Calculated properties

When Hf₃Zr₃FeAl₂ (#189) is calculated with r²SCAN, the volume is 19.9 Å³/atom.
We ran r²SCAN on LaRh (#62) and found that its volume is 23.6 Å³/atom.
We ran r²SCAN on MgAu₆Bi (#123) and found that its volume is 19.0 Å³/atom.
We ran r²SCAN+U+rVV10 on Na2CuHgCl6 (P1) and found that its volume is 23.7 Å³/atom.
When Sc₆Si₂PSe₃ (#12) is calculated with r²SCAN, the volume is 20.3 Å³/atom.
When Ac₃PN₅ (#140) is calculated with r²SCAN, the volume is 15.9 Å³/atom.
When Pb₂Sn₃S₈ (#12) is calculated with r²SCAN+rVV10, the volume is 25.4 Å³/atom.
We ran r²SCAN+rVV10 on RaAm₂Si₂S₈ (#9) and found that its volume is 24.7 Å³/atom.
When Pt₂Ge₅ (#15) is calculated with r²SCAN, the volume is 17.8 Å³/atom.
When LaCu₂Sb₂O₄S₂ (#139) is calculated with r²SCAN+rVV10, the volume is 15.8 Å³/atom.
When K₂HfS₃ (#63) is calculated with r²SCAN+rVV10, the volume is 28.0 Å³/atom.
We ran r²SCAN+U+rVV10 on Na₄CoBr₆ (#9) and found that its volume is 30.2 Å³/atom.
We ran r²SCAN on Hf3Fe2Co (P4/mmm) and found that its volume is 15.6 Å³/atom.
When Ba₂Au₄Ga₃Sb (#115) is calculated with r²SCAN, the volume is 23.9 Å³/atom.
We ran r²SCAN on YScPdCu (#216) and found that its volume is 19.4 Å³/atom.
When ordered Mn₂Se₂.₅S₀.₅ (#12) is calculated with r²SCAN, the volume is 20.9 Å³/atom.
When CaSiP₂ (#122) is calculated with r²SCAN, the volume is 21.7 Å³/atom.
When Ba₃PuZr₂O₉ (#164) is calculated with r²SCAN+U, the volume is 15.6 Å³/atom.
When Ti3CO3 (P21/m) is calculated with r²SCAN, the volume is 10.6 Å³/atom.
When Y₃Al₄ (#71) is calculated with r²SCAN, the volume is 23.1 Å³/atom.
When PuCu2 (Imma) is calculated with r²SCAN, the volume is 17.8 Å³/atom.
We ran r²SCAN+rVV10 on C₈H₆O₂N₂S₄ (#2) and found that its volume is 12.0 Å³/atom. In experiments on C8H6O2N2S4 (P-1), the volume is 12.81 Å³/atom (298 K, diffraction).
When C₄H₄N₄O (#14) is calculated with r²SCAN+rVV10, the volume is 10.7 Å³/atom. In the lab, C4H4N4O (P21/c) shows a volume of 11.82 Å³/atom (293 K, diffraction).
We ran r²SCAN+rVV10 on TlAgOsCl6 (C2) and found that its volume is 26.9 Å³/atom.